Calculated properties

With LDA, we obtain for orthorhombic RuB2 an electronic density of states near the Fermi level (within about 0.4 eV) of 0.252 states/eV per atom.
With HLE17, we obtain for the (100) surface of YScTe (P4/nmm) (8.4 Å film) an electronic density of states near the Fermi level (within about 0.2 eV) of 1.085 states/eV per atom.
Calculations on Ca3CrN3 (Cmcm, #63) with PBEsol yield a volume of 15 Å³/atom. In the lab, Ca3CrN3 (Cmcm) shows a volume of 15.72 Å³/atom (diffraction).
With HSE06+D3, we obtain for a two-dimensional crystal of Bi3SbS2Te4 (Pm, #6) (2-layer) (remark: doubtful) an E_vac − E_CBM of 4.4 eV.
With HSE06, we obtain for Ag3Sb (P63/mmc, #194) an electronic density of states near the Fermi level (within about 0.4 eV) of 0.227 states/eV per atom.
With r2SCAN, we obtain for the WTiC2(10-10) surface (P31m, #157) (14.8 Å thick) an electron work function of 5.0 eV.
With r²SCAN+SOC, we obtain for Sc3Ru3BP2 (P-62m, #189) (remark: doubtful: it includes the strain energy of another functional's geometry) a ΔHf of -1.2 eV atom⁻¹.
Calculations on Ga-site Al (Al_{Ga}) in Y3NiIn2Ga3 (P31m, #157) (1 out of 9) with HISS yield an electronic density of states near the Fermi level (within about 0.4 eV) of 0.275 states/eV per atom.
With SevenNet-l3i5 (machine-learned potential), we obtain for Hf3CoPt2Ge3 (Amm2, #38) a volume of 16 Å³/atom.
With r²SCAN+D3(BJ)-ATM, we obtain for a sheet of Na2ZrCl6 (R-3) (3 layers) a cleavage energy of 0.2 J/m^2.
Calculations on Ti-site Ir (Ir_{Ti}) (12-fold site) in Ti5Se4 (I4/m, #87) (1 out of 15) with PBEsol yield a substitutional energy of 0.8 eV.
Calculations on a neutral Au vacancy (next to 3 Ge) in Ba4Au5Ge3 (Cm) (36-atom cell) with MGGAC yield an electronic density of states near the Fermi level (within about 0.4 eV) of 0.359 states/eV per atom.
Calculations on a neutral Sb vacancy (V_{Sb}) in Y8SnSb3Te4 (R-3m, #166) (32-site supercell, all Δμ = 0 relative to the elemental phases) with r2SCAN yield a formation enthalpy of 4.0 eV.
Calculations on alpha-NiMoO4 with DD-r²SCANH yield a computed maximum bandgap in the neighbourhood of the Fermi energy of 3.970 eV, a computed energy gap between occupied and unoccupied states of 3.970 eV and a largest atomic spin magnetic moment of 1.730 μ_B. Measurements on NiMoO4 (C2/m) find an optical gap of 2.81 eV (powder, UV-Vis diffuse reflectance) and an ordered moment of 1.45 μB (for Ni, 1.5 K, neutron powder diffraction).
Calculations on the Bi2SSe2(010) surface (Pnma, #62) (4.1 Å thick) with HSE12 yield a computed minimum vertical band gap of 2.579 eV.
With r2SCAN, we obtain for Ca2Pd4AlGe3 (P-4m2) an electronic density of states near the Fermi level (within about 0.4 eV) of 0.478 states/eV per atom.
Calculations on LaScCu3Ni (P3m1) with BEEF-vdW yield an electronic density of states near the Fermi level (within about 0.4 eV) of 0.736 states/eV per atom and a formation energy referenced to the P6/mmm phases of LaScCu4 and LaScNi4 of -6.839 meV/atom.
With HISS, we obtain for a thin film exposing the (0001) face of Ru4Co (approximately 11 Å thick, {111} in cubic notation, with copper replacing the outermost ruthenium) (remark: doubtful) an electron work function of 4.2 eV.
Calculations on Ge-site B (B_{Ge}) in Ni2GeO4 (Fd-3m, #227) (1 out of 4) with r2SCAN (remark: doubtful: the moment doesn't fit the electron count, so bands are partly filled on this k-mesh) yield a M_tot per cell of 16.46 μ_B and a largest atomic spin magnetic moment of 1.698 μ_B.
With r2SCAN, we obtain for the NbRu5Si4(110) surface (P4/mmm, #123) (8.2 Å thick) an average nearest-neighbour interatomic distance of 2.489 Å, a slab thickness between the outermost nuclei of 6.328 Å and a shortest interatomic contact of 2.420 Å.
Calculations on In3Ga3NP4As (P1, #1) with HSE06 yield a computed bandgap of 1.1 eV.
With r2SCAN, we obtain for the NbW4Mo(010) surface (Amm2, #38) (9.5 Å thick) (remark: doubtful: the cells may differ in a second way, such as a distortion that only some of them made, so their differences needn't come from the stated change) an electron work function of 4.2 eV.
With r²SCAN+D3(BJ), we obtain for a two-dimensional crystal of ordered PtSe1.8Te0.2 (Cm, #8) (1 ML) (remark: doubtful) an ionization potential of 5.7 eV.
Calculations on Cu4Rh2TiAl5 (I4/mmm, #139) with MACE-MPA-0 (machine-learned potential) yield a B0 of 145 GPa.